{"compound": "SC16 GaAs", "system": "uniaxial [111] strain of -3%", "method": "GFN1-xTB (tight binding)", "total energy per atom referenced to zero strain [meV per atom]": 5.304, "uniaxial stress (tension positive) [GPa]": -2.541}
{"compound": "Au", "system": "biaxially strained by +0.75% in the (111) plane", "method": "r²SCAN", "cell volume per atom [Å^3/atom]": 17.6, "measured": "unstrained Au (Fm-3m): volume 16.96 Å³/atom (diffraction)"}
{"compound": "ZnTiO3", "space_group": "I4/mcm", "method": "r²SCAN", "remark": "doubtful", "harmonic mean of the directional hole effective masses [m0]": 0.659}
{"compound": "Bi4Te4SeS", "space_group": "P2/m, no. 10", "system": "uniaxial [010] strain of -0.75%", "method": "r2SCAN+D3(BJ)", "total energy per atom referenced to zero strain [meV per atom]": 0.359, "uniaxial stress (tension positive) [GPa]": -0.453}
{"compound": "BaCo6As2", "space_group": "P4/mmm", "system": "+2.4% biaxial strain in the (001) plane, other dimensions held", "method": "r²SCAN", "average DOS within approximately ±0.2 eV of the Fermi level [states/eV per atom]": 0.769, "spin polarisation near the Fermi level [%]": -54.87, "largest local spin magnetic moment μ_spin [μ_B]": 2.075}
{"compound": "Cs2PuO2Cl4", "space_group": "C2/m", "method": "PBEsol+SOC", "net magnetization [Bohr magnetons per atom]": 0.18}
{"compound": "Cr2N", "space_group": "I41/amd, no. 141", "method": "MS-B86bl", "average DOS within approximately ±0.2 eV of the Fermi level [states/eV per atom]": 1.052, "energy difference ΔE with respect to the P-31m phase [meV per atom]": 56.73}
{"compound": "Pd2Co", "space_group": "Immm, no. 71", "system": "biaxially strained by +1.5% in the (001) plane", "method": "GGA-PBEsol", "average DOS within approximately ±0.2 eV of the Fermi level [states/eV per atom]": 0.968, "mean carrier speed at the Fermi energy [10⁵ m/s]": 3.250, "spin polarisation near the Fermi level [%]": -71.69, "largest local spin magnetic moment μ_spin [μ_B]": 2.031, "magnetocrystalline anisotropy energy E_MCA (positive favors an easy axis) [meV per atom]": 0.048, "MAE per unit volume (positive for easy-axis anisotropy) [MJ/m³]": 0.564}
{"compound": "SnGe3Si6", "space_group": "I-4m2", "method": "TPSS", "heat of formation [eV per atom]": 0.09}
{"compound": "HfZrNbN2", "space_group": "R3m", "method": "PET-OMat-S (machine-learned potential)", "elastic stiffness c44 [GPa]": 104.2, "Poisson's ratio from the Hill-averaged bulk and shear moduli": 0.285, "vL (polycrystal) [km/s]": 6.066, "transverse sound velocity vt of the polycrystalline aggregate [km/s]": 3.324, "θD from elastic constants [K]": 461.1}
{"compound": "MnRu2Zn", "space_group": "Fm-3m", "method": "r²SCAN", "remark": "not the ground state; doubtful", "density ρ [g cm⁻³]": 10.06, "mean distance to the closest neighbouring atom [Å]": 2.586, "lattice constant a [Å]": 5.971, "average of the 8 shortest interatomic distances from the Mn site [Å]": 2.586}
{"compound": "CrCdKBr6", "space_group": "P312, no. 149", "system": "biaxially strained by +0.5% in the (0001) plane", "method": "DD-PBE0", "calculated bandgap [eV]": 4.12}
{"compound": "MgTiCl6", "space_group": "P3", "method": "PET-OMAD-S (machine-learned potential)", "isotropic shear modulus μ (Hill approximation) [GPa]": 7.14, "modulus of elasticity (Hill average) [GPa]": 18.08, "highest Γ-point phonon frequency of the simulation cell [cm-1]": 444.2, "energy per atom referenced to the R-3 atomic arrangement [meV per atom]": 22.49, "Poisson's ratio from the Hill-averaged bulk and shear moduli": 0.266, "vL (polycrystal) [km/s]": 2.970}
{"compound": "B5N2Sb3", "space_group": "Cm", "method": "r²SCAN", "calculated bandgap [eV]": 0.00}
{"compound": "GaAlZr12O2", "space_group": "R-3, no. 148", "system": "biaxially strained by +1.5% in the (0001) plane, cell otherwise fixed", "method": "OFR2", "average DOS within approximately ±0.4 eV of the Fermi level [states/eV per atom]": 0.891}
{"compound": "PtNi2IrSc2", "space_group": "C2/c, no. 15", "method": "r2SCAN+rVV10", "calculated bandgap [eV]": 0.00}
{"compound": "AlB2", "space_group": "P6/mmm", "system": "+2% uniaxial strain along [1-100], other dimensions held", "method": "HSE", "average DOS within approximately ±0.2 eV of the Fermi level [states/eV per atom]": 0.106, "total energy per atom referenced to zero strain [meV per atom]": 6.241, "uniaxial stress (tension positive) [GPa]": 11.96}
{"compound": "Ba2OsP2", "space_group": "I4/mmm", "system": "at 1 GPa", "method": "TM", "cell volume per atom [Å^3/atom]": 29.1}
{"compound": "Hg3SnS4", "space_group": "P-43m, no. 215", "system": "biaxially strained by +2% in the (001) plane, cell otherwise fixed", "method": "r²SCAN", "total energy per atom referenced to zero strain [meV per atom]": 7.157, "average in-plane stress (tensile positive) [GPa]": 1.976}
{"compound": "Ba2Ge2AsP3", "space_group": "C2, no. 5", "system": "uniaxial [001] strain of -0.8%", "method": "vdW-DF-C09", "calculated bandgap [eV]": 0.16}
{"compound": "tetragonal PtS", "method": "GFN1-xTB (tight binding)", "remark": "doubtful: it relaxed to a cell whose proportions differ from the given one's by over 8%", "cell volume per atom [Å^3/atom]": 18.6, "measured": "volume 18.36 Å³/atom (diffraction)"}
{"compound": "PbCaF6", "space_group": "R-3, no. 148", "method": "HSE", "calculated smallest valence-to-conduction band gap at the same k-point [eV]": 4.751}
{"compound": "Ruddlesden–Popper Ti2Sr3O7", "space_group": "I4/mmm, no. 139", "system": "biaxially strained by -1.5% in the (110) plane", "method": "r²SCAN", "relative change in the (110) interplanar spacing [%]": 0.953}
{"compound": "CuPt4Ni4", "space_group": "I4/mmm, no. 139", "system": "biaxially strained by -1.5% in the (110) plane", "method": "EAM (force field)", "cell volume per atom [Å^3/atom]": 12.3}
{"compound": "NbZrHfSe6", "space_group": "P3m1, no. 156", "method": "PET-OMat-S (machine-learned potential)", "remark": "doubtful: it relaxed to a cell whose proportions differ from the given one's by over 8%; without LO-TO splitting", "highest-frequency Γ mode without LO–TO splitting [cm-1]": 169}
{"compound": "double perovskite MoFePb2O6", "method": "MACE-MPA-0 (machine-learned potential)", "isotropic shear modulus μ (Hill approximation) [GPa]": 58.12, "modulus of elasticity (Hill average) [GPa]": 155.4, "elastic stiffness c11 [GPa]": 219.0, "elastic stiffness c12 [GPa]": 128.4, "elastic stiffness c44 [GPa]": 68.67, "Poisson's ratio from the Hill-averaged bulk and shear moduli": 0.337}
{"compound": "Nb3MoCu2Al6", "space_group": "P3m1", "system": "+4.5% shear strain between [11-20] and [0001]", "method": "LDA", "average DOS within approximately ±0.4 eV of the Fermi level [states/eV per atom]": 0.359}
{"compound": "MnAu3", "space_group": "I4/mmm", "method": "PBEsol+DMFT", "remark": "not the ground state", "largest local d moment surviving at long times in the paramagnet [μ_B]": 3.917, "maximum short-time (τ = 0) d-shell moment [μ_B]": 3.993}
{"compound": "Mo2Co5Rh", "space_group": "Amm2", "system": "+3% biaxial strain in the (010) plane", "method": "HSE", "average DOS within approximately ±0.2 eV of the Fermi level [states/eV per atom]": 0.466, "spin polarisation near the Fermi level [%]": 17.90, "largest local spin magnetic moment μ_spin [μ_B]": 1.892}
{"compound": "BSe", "space_group": "P63/mmc, no. 194", "method": "r²SCAN", "calculated bandgap [eV]": 0.00}
{"compound": "Ga4YLaCa2Si4", "space_group": "C2/m, no. 12", "method": "r2SCAN+SOC", "average DOS within approximately ±0.4 eV of the Fermi level [states/eV per atom]": 0.330}
{"compound": "Zr6GeSb", "space_group": "Pm-3, no. 200", "method": "MACE-MPA-0 (machine-learned potential)", "isotropic shear modulus μ (Hill approximation) [GPa]": 53.99, "modulus of elasticity (Hill average) [GPa]": 138.9, "elastic stiffness c11 [GPa]": 201.2, "elastic stiffness c12 [GPa]": 61.93, "elastic stiffness c44 [GPa]": 45.50, "Poisson's ratio from the Hill-averaged bulk and shear moduli": 0.286}